According to GW (G0W0 from PBE), beta-gallium monosulfide in P63/mmc, No. 194 has a calculated band gap of 2.36 eV. In experiments on it, the band gap is 2.53 eV (beta polytype, hexagonal, 300 K, photomodulated reflectance).
At the RPBE level, Li2HOI in Pnma, No. 62 (sheared by +3.6% between the [100] and [010] axes) shows a calculated band gap of 4.52 eV.
According to revPBE, Cu2AgAu in P4/mmm, No. 123 has a calculated band gap of 0.00 eV.
According to DFT (PBE), ScGaO3 in R-3, No. 148 has a calculated band gap of 4.40 eV.
At the GFN1-xTB (tight binding) level, Si5Ge3 in P-43m, No. 215 (-1.2% (111) biaxial strain) shows a calculated band gap of 0.17 eV.
At the HSE03 level, geikielite (magnesium titanium trioxide) in R-3, No. 148 (P = 2.5 GPa) shows a calculated band gap of 4.97 eV. Experimentally, MgTiO3 (geikielite, R-3) at ambient pressure has a band gap of 3.7 eV.
According to HSE06 hybrid DFT, SnPbK2ICl5 in Pmmm, No. 47 has a calculated band gap of 1.81 eV.
According to HSE06 hybrid DFT, Ti2CaPbO6 in P4/mmm, No. 123 (P = 8 GPa) has a calculated band gap of 3.29 eV.
At the DFT (PBE) level, B1 barium monosulfide (+1% [001] uniaxial strain) shows a calculated band gap of 2.16 eV. Measurements on unstrained BaS (Fm-3m) find a band gap of 3.78 eV.
At the HSE06 hybrid DFT level, ZnGeO2 in P4/nmm, No. 129 shows a calculated band gap of 0.00 eV.
According to r2SCAN meta-GGA, Al8P3As5 in P2, No. 3 has a calculated band gap of 1.74 eV.
According to DFT-LDA, Sn7Cu3Ni4 in P3m1, No. 156 (with the lattice vectors of Ni4Cu3In7) has a calculated band gap of 0.00 eV.
At the GW (G0W0 from LDA) level, CdI2-type hafnium(IV) sulfide (+2.4% (0001) biaxial strain) shows a calculated band gap of 1.99 eV. Experimentally, unstrained HfS2 (P-3m1) has a band gap of 1.7 eV.
According to DFT (PBE), In5P3As2 in R3m (at 6 GPa) has a calculated band gap of 0.58 eV. Measurements on In5P3As2 (alloy, F-43m) find a band gap of 0.93 eV (film, 4 K, photoluminescence).
At the HSE06@PBE level, a two-dimensional crystal of ZrPI (under an in-plane biaxial strain of +1%) shows a calculated band gap of 2.58 eV.
According to HSE06 hybrid DFT, CrTa3N4 in C2/m, No. 12 (P = 10 GPa) has a calculated band gap of 0.00 eV.